Computed values

At the r²SCAN+rVV10 level, Pm-3m HfRu(100) on F-43m BN(100), fit 2 (remark: this method failed a lab check: work of separation) shows a W_sep of 4.77 J/m2. At the r²SCAN+rVV10 level, Fm-3m Xe(111) on Pbam Ca2SnO4(010) shows a W_sep of 0.220 J/m2, a shortest interatomic distance across the interface of 3.35 Å and an interface dipole (ID) of -0.0803 eV. According to r²SCAN+rVV10 with HSE06 band edges, the cubic LuS(100)/cubic ZnS(100) contact (remark: this method failed a lab check: a barrier's change between two metals on one substrate) has an n-SBH of 0.194 eV and a p-SBH of 3.21 eV. According to r²SCAN+rVV10, Ir(111) on KBr(110) (rock salt structure) (remark: this method failed a lab check: a work of adhesion's change between two substrates) has a W_sep of 0.580 J/m2, a work of adhesion (capped at twice the metal surface energy) of 0.577 J/m2 and a Young's contact angle of 143 deg. At the r²SCAN+rVV10 with HSE06 band edges level, the cubic RbI(110)/cubic GaN(110) heterointerface shows a valence band step from GaN to RbI of -0.585 eV and a conduction band step from GaN to RbI of 1.02 eV. At the r²SCAN+rVV10 level, P63/mmc Ta2GaC(0001) on I41/a CaZnF4(101) shows a shortest interatomic distance across the interface of 2.05 Å and an interface dipole (ID) of 1.26 eV. At the r²SCAN+rVV10 with HSE06 band edges level, the rhombohedral ZnTiO₃(0001)/hexagonal MoS₂(0001) heterointerface shows a valence band step from MoS₂ to ZnTiO₃ of -0.553 eV and a conduction band step from MoS₂ to ZnTiO₃ of 2.76 eV. At the r²SCAN+rVV10 with HSE06 band edges level, P-3m1 CaI2(0001) on Cmc21 SrBi2Ta2O9(100) shows a valence band step from SrBi₂Ta₂O₉ to CaI₂ of 1.91 eV and a conduction band step from SrBi₂Ta₂O₉ to CaI₂ of 2.45 eV. At the r²SCAN+rVV10 with HSE06 band edges level, Im-3m K(110) on Fm-3m CdF2(110), fit 2 (remark: this method failed a lab check: a barrier's change between two metals on one substrate) shows an n-SBH of 0.151 eV and a p-SBH of 5.07 eV. At the r2SCAN level, orthorhombic ZnS in Pbam shows a bulk modulus K of 73 GPa. In the lab, ZnS (F-43m) shows a bulk modulus of 77.1 GPa. According to r²SCAN+rVV10, a tetragonal MnGa(001)/orthorhombic CaTiO₃(010) junction has a shortest interatomic distance across the interface of 1.94 Å. According to r²SCAN+rVV10, tetragonal Mg₄HgAl₂Te₈ in I-4m2 has an effective electron mass m_n* in the direction of lowest mass of 0.16 m_0, an effective electron mass m_n* in the direction of largest mass of 0.19 m_0, an energy separation to the next conduction band at the CBM of 0.73 eV, a closest approach in energy of the next band to the lowest conduction band in the vicinity of the CBM of 0.69 eV, an energy separation between the CBM and the opposite-spin conduction band edge of 0.00 eV and a hole effective mass in the lightest direction of 1.76 m_0.